{"compound": "γ-indium(II) selenide", "space_group": "R3m", "method": "PET-MAD-S 1.6 (machine-learned potential)", "remark": "doubtful: it includes the strain energy of another functional's geometry", "formation energy [eV/atom]": -0.7, "measured": "formation enthalpy -118 kJ/mol (at 298 K)"}
{"compound": "Cu2Co2PtNi", "space_group": "P4/mmm", "method": "DFT-PBEsol", "formation energy [eV/atom]": 0.1}
{"compound": "trigonal Mo3NbS4Se2Te2", "space_group": "P3m1", "method": "r²SCAN+D3(BJ)", "formation energy [eV/atom]": -0.8}
{"compound": "rhombohedral ZrHfCSe", "space_group": "R3m", "method": "GAM", "formation energy [eV/atom]": -0.6}
{"compound": "monoclinic Al4InPAs4", "space_group": "Cm", "method": "DFT-r2SCAN", "formation energy [eV/atom]": -0.6}
{"compound": "tetragonal intermetallic FeNi4", "space_group": "I4/m", "method": "TM", "formation energy [eV/atom]": 0.0}
{"compound": "rhombohedral hafnium nitride (Hf3N)", "space_group": "R-3c", "method": "DFT-PBEsol", "formation energy [eV/atom]": -1.0}
{"compound": "tetragonal SrBrI", "space_group": "P4/nmm", "method": "SCAN+rVV10", "formation energy [eV/atom]": -2.4}
{"compound": "rhombohedral MgB2SiO6", "space_group": "R-3", "method": "DFT-r2SCAN", "formation energy [eV/atom]": -2.8}
{"compound": "orthorhombic intermetallic La2PtAgZn4", "space_group": "Amm2", "method": "optB88-vdW", "formation energy [eV/atom]": -0.5}
{"compound": "tetragonal intermetallic CaScPt2Zn", "space_group": "I-4m2", "method": "DFT-HSE06", "formation energy [eV/atom]": -1.0}
{"compound": "rhombohedral Ga3InP2Sb2", "space_group": "R3m", "method": "vdW-DF2", "formation energy [eV/atom]": -0.2}
{"compound": "cubic CS2 (carbon disulphide)", "space_group": "Pa-3", "method": "vdW-DF2", "formation energy [eV/atom]": 0.0}
{"compound": "BiAuOSe", "space_group": "Cmme", "method": "rMS-RPBEl", "remark": "doubtful: it includes the strain energy of another functional's geometry", "formation energy [eV/atom]": -0.5}
{"compound": "tetragonal Zn2CaSSe2", "space_group": "I-4m2", "method": "PBEsol+D3", "formation energy [eV/atom]": -1.0}
{"compound": "LaAgCuIn3", "space_group": "P-6m2", "method": "LAK", "remark": "doubtful: it includes the strain energy of another functional's geometry", "formation energy [eV/atom]": -0.3}